Crystal, Symmetry, System, experiment, Method, Remark, Result
Co₂FeNi, "P4/mmm, no. 123", -, -, vdW-DF-cx, -, calculated band gap Eg 0.0 eV
LiGaMn2O6, R3, spins ferromagnetic, -, SCAN, -, CBM effective mass 1.02 m_e
BiO₃Sc, "Pcca, no. 54", -, BiO3Sc (C2): volume = 13.73 Å³/atom (diffraction), MS1, -, atomic volume 15 Å3/atom
Co2Pt4AuCu, P4mm, -1.5% biaxial strain in the (110) plane, -, PET-OMat-S (machine-learned potential), -, atomic volume 14 Å3/atom
alpha-F₂Kr, -, at 1 GPa, -, DD-RSH-CAM, -, calculated band gap Eg 8.7 eV
AlAs₃Ga₄P₂, "Imm2, no. 44", ε_biax = +2.4% in the (010) plane, -, HSE06, -, photon energy at which the absorption coefficient reaches 10 μm⁻¹ 2.709 eV; R(589 nm) 30.68 %; n(589 nm) 3.482; optical extinction coefficient at a wavelength of 589 nm 0.037; n(193 nm) 1.812; optical extinction coefficient at a wavelength of 193 nm 2.862
GaBiS2, C2/c, -, -, BEEF-vdW, doubtful: it includes the strain energy of another functional's geometry, ΔEf -0.4 eV atom⁻¹
MnSe, "R-3m, no. 166", -, -, LDA, -, magnetic moment 0.0 μB/atom
Sc4PtNi2Al, R-3m, -1% biaxial strain in the (0001) plane, -, PBEsol, -, calculated band gap Eg 0.0 eV
C₉H₆CrO₃, "P2₁/m, no. 11", -, "volume = 11.10 Å³/atom (100 K, diffraction)", rVV10, -, atomic volume 11 Å3/atom
Al₂CoCu₂Ir, "C2/m, no. 12", -, -, PBEsol+SOC, "doubtful: the cells may differ in a second way, such as a distortion that only some of them made, so their differences needn't come from the stated change", DOS within ~0.2 eV of EF 0.561 states/eV per atom
Al₃Ir₂Mn, "P4/mmm, no. 123", ε_biax = -3.6% in the (110) plane, -, PBEsol, -, DOS within ~0.2 eV of EF 0.424 states/eV per atom; spin polarization P close to the Fermi level -68.33 %; maximum local spin moment 1.388 μ_B; strain energy Es 48.08 meV per atom; average in-plane stress (tensile positive) -17.93 GPa